With HSE06 hybrid DFT, we obtain for monoclinic Hg₅Br₃Cl [Cm] a calculated band gap of 2.36 eV. With r2SCAN+rVV10, we obtain for monoclinic NbMoSe₄ [Pm] a density of 6.56 g/cm³, an energy above competing phases of 13 meV/atom and a cohesive energy of 4.80 eV/atom. With r2SCAN meta-GGA, we obtain for B-V₂O₅ [C2/c] a density of 4.23 g/cm³ and a cohesive energy of 5.79 eV/atom. When V2O5 (Pmmn) is measured, the density is 3.36 g/cm³ (293 K) and the cohesive energy is 5.56 eV per atom. Calculations on tetragonal LiO₃ [P4₂nm] with r2SCAN meta-GGA yield a calculated band gap of 1.41 eV. Calculations on hexagonal NaSnAs [P6₃mc] with r2SCAN meta-GGA yield a net magnetic moment of 0.00 μB/atom. Calculations on monoclinic CsLu₂BiO₆ [C2/m] with r2SCAN meta-GGA yield a density of 6.19 g/cm³, an energy above competing phases of 87 meV/atom and a cohesive energy of 5.33 eV/atom. Calculations on tetragonal Cs₂AlVF₆ [I4/mmm] with r2SCAN meta-GGA yield a density of 4.41 g/cm³, an energy above competing phases of 164 meV/atom and a cohesive energy of 4.59 eV/atom. Calculations on orthorhombic BeB₂O₄ [Iba2] with r2SCAN+rVV10 yield a volume of 9.1 Å³/atom. Calculations on trigonal FeBeSi [P3₂12] with HSE06 hybrid DFT yield a calculated least direct gap of 1.67 eV. With r2SCANh, we obtain for monoclinic KNO [P2₁/c] a net magnetic moment of 0.00 μB/atom. With r2SCAN meta-GGA, we obtain for cubic NaCaAu [F4̄3m] a volume of 28.7 Å³/atom. Calculations on monoclinic NaMgNbO₄ [C2] with r2SCAN meta-GGA yield a volume of 13.0 Å³/atom. Calculations on hexagonal LaF₃ [P6₃/m] with r2SCAN meta-GGA yield a calculated least direct gap of 7.43 eV. Experimentally, LaF3 (P-3c1) has a band gap of 11.2 eV (at an unstated temperature). Calculations on cubic antiperovskite La₃AlN with r2SCAN meta-GGA yield a volume of 26.6 Å³/atom. Calculations on cubic Cs₂KCoF₆ [Fm3̄m] (double counting: following, kelvin: 600) with PBEsol+DMFT at 600 K, paramagnetic yield a paramagnet's largest lasting local moment along one axis by DMFT of 3.8 μB and a largest instantaneous local moment along one axis by DMFT of 3.82 μB. With r2SCAN+U, we obtain for orthorhombic LiVTc₂O₆ [Pnnm] a volume of 10.1 Å³/atom. Calculations on trigonal Na₂MnTeO₆ [P3̄1c] with GGA-PBE yield a density of 4.33 g/cm³, an energy above competing phases of -56 meV/atom and a cohesive energy of 4.26 eV/atom. With r2SCAN meta-GGA, we obtain for orthorhombic NaVP₂S₆ [Fdd2] a volume of 23.8 Å³/atom. With r2SCAN+rVV10, we obtain for orthorhombic Cs₃Au₃P₂ [Cmce] a net magnetic moment of 0.00 μB/atom. Calculations on rhombohedral Co₃Mn₄O₈ [R3̄m] with r2SCAN+U yield a net magnetic moment of 0.60 μB/atom. With HSE06 hybrid DFT, we obtain for orthorhombic Sc₂Se₂IBr [Pmm2] a calculated least direct gap of 2.34 eV. With r2SCAN+U fit to orders, we obtain for Ni4CoO5 [I4/m] (transition: Néel) a Curie-Weiss temperature by the fit to orders of -346 K, a magnon bandwidth by the fit to orders of 131 meV and a magnon speed by the fit to orders of 37.0 km/s. Calculations on rhombohedral Nb₂Co₂GaSb [R3m] with r2SCAN meta-GGA yield a density of 8.39 g/cm³ and a cohesive energy of 5.02 eV/atom. With PBEsol, harmonic, we obtain for cubic Os₂VAl [Fm3̄m] a lowest optical phonon at Γ (negative if imaginary) by PBEsol of 195 cm⁻¹, a highest phonon at Γ without the LO shift by PBEsol of 355 cm⁻¹, a lowest phonon among the waves that double the cell (negative if imaginary) by PBEsol of 120 cm⁻¹, a most imaginary phonon (negative, or 0 if there is none) by PBEsol of 0 cm⁻¹, a top of the phonon spectrum by PBEsol of 403 cm⁻¹ and a mean phonon frequency by PBEsol of 220 cm⁻¹.